First-principles data

At the r2SCAN+rVV10 level, TaSi3Ge4 (space group P-43m) shows a formation energy from the elements of 0.43 eV/atom. According to PW91, AlO3Sc (space group R-3c, No. 167) (remark: doubtful: it includes the strain energy of another functional's geometry) has a formation energy from the elements of -3.31 eV/atom. At the DFT (PBEsol) level, ordered Sc0.5In0.5N (space group R-3m, No. 166) shows a formation energy from the elements of -0.94 eV/atom. According to AM05, ordered Ge0.875Si0.125 (space group Cm, No. 8) (remark: doubtful: it includes the strain energy of another functional's geometry) has a formation energy from the elements of 0.00 eV/atom. At the DFT (PBE) level, ordered PbS0.75Te0.25 (space group Cc, No. 9) (P1 order with 42% unlike pairs) shows a formation energy from the elements of -0.49 eV/atom. As measured, O4SnW (phase not stated) has a formation enthalpy of -1163 kJ/mol (298 K). At the r2SCAN meta-GGA level, O4SnW (space group P4/mmm, No. 123) (remark: doubtful: it includes the strain energy of another functional's geometry) shows a formation energy from the elements of -1.70 eV/atom. At the WC level, AlInSe3 (space group Cm, No. 8) (remark: doubtful: it includes the strain energy of another functional's geometry) shows a formation energy from the elements of -0.62 eV/atom. According to revPBE, CFeRe2Sn (space group P4/mmm, No. 123) (remark: not the ground state; doubtful: it includes the strain energy of another functional's geometry) has a formation energy from the elements of 0.37 eV/atom. According to PET-OMat-S (machine-learned potential), Zr3Si3C4Ge2 (space group P3m1) (remark: doubtful: it includes the strain energy of another functional's geometry) has a formation energy from the elements of 0.02 eV/atom. According to SevenNet-l3i5 (machine-learned potential), In2ScAlO6 (space group P4/mmm) has a formation energy from the elements of -1.79 eV/atom. According to DFT-LDA, InB3N4 (space group Pmm2) (remark: doubtful: it includes the strain energy of another functional's geometry) has a formation energy from the elements of -0.34 eV/atom. According to DFT (PBE), CuSn2CdO4 (space group Pm) has a formation energy from the elements of -0.83 eV/atom. According to TPSS, C3Ge5 (space group Pmm2, No. 25) (remark: doubtful: it includes the strain energy of another functional's geometry) has a formation energy from the elements of 0.50 eV/atom. At the DFT (PBE) level, YLuAl2O6 (space group I-42m) shows a formation energy from the elements of -3.24 eV/atom. At the LAK level, ordered IrGe0.25Si0.75 (space group Pm, No. 6) (remark: doubtful: it includes the strain energy of another functional's geometry) shows a formation energy from the elements of -0.60 eV/atom. According to PBE+U, F6GdNaRb2 (space group I4/m, No. 87) has a formation energy from the elements of -3.56 eV/atom. At the PET-OMat-S (machine-learned potential) level, FeGeSi (space group Cmmm, No. 65) shows a formation energy from the elements of -0.14 eV/atom. According to WC, ordered Sn0.75Ge0.25Se (space group Imma, No. 74) (remark: doubtful: it includes the strain energy of another functional's geometry) has a formation energy from the elements of -0.35 eV/atom. At the DFT (PBEsol) level, a sheet of SnPtSe4 shows a formation energy from the elements of -0.37 eV/atom. When FeAs (westerveldite, Pnma) is measured, the formation enthalpy is -0.2255 eV/atom (298.15 K). According to DFT (PBEsol), FeAs (space group P63/mmc) (started as P63/mmc) has a formation energy from the elements of -0.21 eV/atom. According to PET-OMAD-S (machine-learned potential), CdN2Ti2 (space group P4mm, No. 99) has a formation energy from the elements of -0.94 eV/atom. According to SCAN, Al2BiLaO6 (space group I-42m, No. 121) (remark: doubtful: it includes the strain energy of another functional's geometry) has a formation energy from the elements of -3.00 eV/atom. According to DFT-LDA, O6PbSnSr2 (space group Fm-3m, No. 225) (remark: doubtful: it includes the strain energy of another functional's geometry) has a formation energy from the elements of -2.22 eV/atom. At the DFT-LDA level, MoS4Sn (space group P2/m, No. 10) (remark: doubtful: it includes the strain energy of another functional's geometry) shows a formation energy from the elements of -0.55 eV/atom. At the DFT-LDA level, HfTaCSi (space group R3m) (remark: doubtful: it includes the strain energy of another functional's geometry) shows a formation energy from the elements of -0.60 eV/atom. In experiments on O2Si (Fd-3m), the formation enthalpy is -905.5 kJ/mol (high cristobalite, 298 K). At the SevenNet-l3i5 (machine-learned potential) level, high cristobalite (O2Si) shows a formation energy from the elements of -2.79 eV/atom. According to PET-MAD-S 1.6 (machine-learned potential), AuBiLi2 (space group F-43m, No. 216) has a formation energy from the elements of -0.47 eV/atom. At the SevenNet-l3i5 (machine-learned potential) level, GeNi (space group F-43m, No. 216) shows a formation energy from the elements of 0.24 eV/atom. Measurements on AlCo2Fe (alloy, Pm-3m) find a formation enthalpy of -90 kJ/mol (298 K, high-temperature direct synthesis calorimetry). According to DFT (PBEsol), AlCo2Fe (space group P4/mmm, No. 123) has a formation energy from the elements of -0.31 eV/atom. According to DFT-LDA, HfSnSiGeO8 (space group I-4m2) has a formation energy from the elements of -2.77 eV/atom. At the DFT-LDA level, HfPtSe2Te2 (space group Pm, No. 6) (remark: doubtful: it includes the strain energy of another functional's geometry) shows a formation energy from the elements of -0.66 eV/atom. According to DFT (PBE), B3Co7Sc2 (space group P6/mmm, No. 191) has a formation energy from the elements of -0.43 eV/atom.